Simulation summary

Formula & Symmetry & System & Theory & Remark & Result & expt. \\
\hline
PdAu₃N & Pm-3m, No. 221 & - & SevenNet-l3i5 (machine-learned potential) & - & vL (polycrystal) 3.927 km s⁻¹; polycrystalline transverse sound velocity 1.285 km s⁻¹; Debye temperature from elastic wave velocities 174.3 K & - \\
K₂SF₄Cl₂ & I4/m, No. 87 & - & PBEsol & - & cell volume per atom 21.5 Å³/atom & - \\
CsRhS2 & R-3m & - & PBEsol & - & cell volume per atom 21.6 Å³/atom & - \\
ordered In₀.₂Ga₀.₆Al₀.₂As₀.₄Sb₀.₆ & Cm, No. 8 & external pressure of 3 GPa & CAM-B3LYP & - & theoretical minimum direct energy gap 3.767 eV & - \\
HfTi4S10 & C2/m & -0.8% biaxial strain in the (001) plane & HSE06 & - & theoretical minimum direct energy gap 0.887 eV & - \\
Cd₂ZnSSe₂ & P3m1, No. 156 & - & HSE06 & - & theoretical energy gap 1.76 eV & - \\
Ta₁₀CoCu & C2/m, No. 12 & - & MS-PBEl & - & theoretical energy gap 0.00 eV & - \\
Cd2GeSiP4 & I-4 & - & SOGGA & - & enthalpy of formation -0.12 eV per atom & - \\
TiMoZn₄ & P4/mmm, No. 123 & - & PBEsol & - & cell volume per atom 14.2 Å³/atom & - \\
SrSnO₃ & Cmcm, No. 63 & uniaxial strain ∥ [100]: +1.6% & PBEsol & - & lowest zone-centre optic mode frequency (negative when imaginary) 86.84 cm⁻¹; average high-frequency dielectric constant 4.428; directionally averaged long-wavelength refractive index 2.104 & - \\
Ba3Sc2Cu2O5S2 & I4/mmm & -2.25% uniaxial strain along [001] & HSE06 & - & theoretical energy gap 2.96 eV & unstrained Ba3Sc2Cu2O5S2 (I4/mmm): band gap = 3.27 eV (powder, diffuse reflectance) \\
Mn₂CoGe & F-43m, No. 216 & (001) in-plane biaxial strain of -3% & HSE06 & doubtful: the run may have ended in a false, metastable or unconverged electronic or spin state & density of electronic states g(E) within roughly 0.2 eV on either side of the Fermi level 0.172 states/eV per atom; spin polarisation near the Fermi level 57.83 %; maximum spin magnetic moment on a single atom 3.980 Bohr magnetons; strain energy 3.225 meV atom⁻¹; average in-plane normal stress (+ tensile, − compressive) -0.844 GPa & - \\